Formula  Symmetry  Functional  Result  lab value
tetragonal InP2O4Br  #123  hybrid DFT (HSE06)  min. optical phonon freq. at Γ (imag. as negative) -466.1 cm-1  -
α-beryllium chloride  #72  r2SCAN+D3(BJ)  cell volume per atom 21.6 A^3/atom  volume = 22.58 Å³/atom (diffraction)
trigonal LaInGa  #156  PET-MAD-S 1.6 (machine-learned potential)  min. optical phonon freq. at Γ (imag. as negative) 65.54 cm-1  -
Sn2PbSiO8  Imm2  PET-MAD-S 1.6 (machine-learned potential)  G_H 84.08 GPa; Hill Young's modulus E_H 221.0 GPa; ν (Hill average) 0.314; longitudinal sound speed in the polycrystalline material 6.539 km s⁻¹; polycrystalline shear wave velocity 3.404 km s⁻¹; Debye characteristic temperature from elastic data 503.1 K  -